PBE0@PBE run on InAl2GaAs3Sb (Cm, monoclinic), (010) slab, 4.2 Å thick film finished: EA = 3.03 eV
r2SCAN+rVV10 run on beta-InSe, two-dimensional structure, 3-layer stack finished: EA = 4.53 eV [measured: InSe (layered, R3m): electron affinity 4.45 eV (few layers)]
PBE run on YAgTe2 (P-421m, tetragonal), (100) slab, 13.8 Å thick film finished: EA = 4.44 eV
PBE run on Sn3S2Se3Te, sheet finished: EA = 5.30 eV
PBEsol run on BVS4 (I-4, tetragonal), (100) slab, 5.0 Å thick film finished: EA = 5.45 eV
PBE run on CsGeBr2Cl (Cm, monoclinic), (010) slab, 4.0 Å thick film finished: EA = 2.54 eV
LDA run on ScInN2 (C2/m, monoclinic), (100) slab, 13.6 Å thick film finished: EA = 2.85 eV
PBEsol run on GaAl4P5 (I-4, tetragonal), (100) slab, 13.1 Å thick film finished: EA = 4.67 eV
PBEsol run on MgCdS2 (P3m1, trigonal), (11-20) slab, 8.2 Å thick film finished: EA = 3.88 eV
HSE06@PBE run on 2H-SiC (P63mc), (10-10) surface, 16.1 Å film, hydrogen-capped finished: EA = 1.99 eV
LDA run on CdPdO2 (Pmna, orthorhombic), (110) slab, 3.5 Å thick film finished: EA = 5.31 eV
PBEsol run on wurtzite ZnO (P63mc), (10-10) surface, 5.6 Å film finished: EA = 4.61 eV [measured: electron affinity 4.6 eV (single crystal, (10-10) face, sputtered and annealed, extrapolated to time zero after annealing, ARUPS)]
PBEsol run on KLaHf2O6 (I-42m), (100) surface, 11.4 Å film finished: EA = 2.17 eV
PBE run on Cu2WP2Cl2, neutral P vacancy in a sheet, 28-atom cell (remark: doubtful) finished: EA = 3.98 eV
PBE+D3(BJ) run on BiSbSe2Te (R-3m, rhombohedral), two-dimensional structure, 3-layer stack finished: EA = 4.76 eV
r²SCAN run on Ta2O5 (Pmmn, orthorhombic), (010) slab, 13.1 Å thick film finished: EA = 4.51 eV [measured: Ta2O5 (phase not stated): electron affinity 3.3 eV]
PBE run on InP, (110) surface slab, t ≈ 8 Å, outermost P atoms replaced with N finished: EA = 4.54 eV
r²SCAN run on scrutinyite-type SnO2, (001) slab, 7.9 Å thick film finished: EA = 6.63 eV [measured: SnO2 (P42/mnm): electron affinity 4.8 eV]
PBE run on CuPt-ordered Ga2AsSb, (11-20) slab, 4.2 Å thick film finished: EA = 3.53 eV
PBEsol run on BaS (P63/mmc, hexagonal), (11-20) slab, 4.4 Å thick film finished: EA = 2.29 eV [measured: BaS (cubic, Fm-3m): electron affinity 0.84 eV (800 K)]
RPBE+D3(BJ) run on Ga2SeS (R3m), sheet, 1 layer (remark: doubtful) finished: EA = 3.77 eV
PBE+D3 run on InGaAlN3 (P21), (001) surface, 9.8 Å film finished: EA = 4.29 eV
LDA run on GeSiO4 (I41md, tetragonal), (110) slab, 6.5 Å thick film finished: EA = 5.85 eV
SCAN run on alpha-GeSe, two-dimensional structure, 1 ML finished: EA = 3.39 eV [measured: GeSe (Pnma): electron affinity 4.27 eV (ionisation energy less the band gap)]